Computed values

Ni2GeSi (Pmn2_1); DFT (PBE); lattice constant a: 3.395 Å; lattice constant b: 5.336 Å; lattice constant c: 5.724 Å; density: 6.984 g/cm³; mean distance to the nearest neighbour: 2.322 Å; shortest distance between two atoms: 2.278 Å
ZrTi2N3 (Immm); DFT (PBE); volume: 10.5 Å³ per atom
Zn2SnGeN4 (Pc); PBE+D3 (remark: doubtful: it includes the strain energy of another functional's geometry); formation energy: -0.09 eV per atom
hexagonal gadolinium oxysulfide; DFT (PBE); net magnetic moment: 2.80 μB per atom
Sc2Ga3AlN6 (P3m1); PET-MAD-S 1.6 (machine-learned potential); bulk modulus: 238 GPa
WMoS2Se2 (Cm), free-standing 2D crystal, 2 layers; r²SCAN+D3(BJ); mean electron effective mass: 0.46 electron masses
MoSeTe (R3m), free-standing 2D crystal, 1 layer; SevenNet-0+D3(BJ) (machine-learned potential); formation energy: -0.40 eV per atom
NbW2S6 (Cm), sheet, 2 layers; DFT (LDA); work function: 6.09 eV
vanadium dioxide(R), (100) slab, 11.4 Å film; DFT (LDA) (remark: doubtful); work function: 6.03 eV [measured: VO2 (P21/c): work function 4.81 eV]
Hf6C5 (C2/m), chlorine-on-carbon substitution (site 1 of 3), 20% Cl; DFT (PBE); density of states within about 0.4 eV of the Fermi level: 0.350 states/eV per atom
ZnAlInSe4 (I-4), arsenic-on-selenium substitution, 1 in 20; DFT (PBE); theoretical widest gap near the Fermi level: 1.045 eV; theoretical gap between filled and empty levels: 0.000 eV
Ti2AgAl5 (P2), tungsten-on-titanium substitution (site 2 of 2), 25% W; DFT (r2SCAN); density of states within about 0.4 eV of the Fermi level: 0.586 states/eV per atom
α-GeTe (R3m), (11-20) surface, 8.3 Å film; HSE06@PBE; electron affinity: 3.87 eV [measured: GeTe (R3m): electron affinity 4.2 eV (2e+20 carriers per cm³, from Al-Al2O3-GeTe junction, tunnelling)]
Sr2ScVO6 (I4/m); CHGNet 0.3.0 (machine-learned potential); bulk modulus: 143 GPa
Li2PdGa(110) surface (F-43m), 12.8 Å film; DFT (LDA); work function: 3.95 eV
LaLu5Sc2O12 (Cm); MACE-MPA-0+D3(BJ) (machine-learned potential); volume: 13.2 Å³ per atom
Na2AgIn3S6 (C2/m); DFT (PBEsol); density: 4.755 g/cm³; mean distance to the nearest neighbour: 2.655 Å; lattice constant a: 6.548 Å; lattice constant b: 11.33 Å; lattice constant c: 6.847 Å; β of the conventional cell: 108.2 °
MgIn2S4 (Fd-3m); RPBE; volume: 24.1 Å³ per atom [measured: volume 21.80 Å³/atom (diffraction)]
NbWSe4, free-standing 2D crystal; GFN1-xTB (tight binding); density of states within about 0.4 eV of the Fermi level: 0.689 states/eV per atom
Ta3Nb2(001) surface (C2/m), 5.1 Å film; r²SCAN+rVV10; work function: 3.92 eV
CdHgZnS3(11-20) surface (P3m1), 6.1 Å film; DFT (PBE); surface energy: 0.28 J/m²
Ti2CoCu(010) surface (P2_1/m), 7.5 Å film; DFT (PBEsol); work function: 3.16 eV
In3NAsSb (Cm); PET-MAD-S 1.6 (machine-learned potential); formation energy: -0.03 eV per atom
HfTiSi8C10 (Cm); GFN1-xTB (tight binding); theoretical band gap: 0.78 eV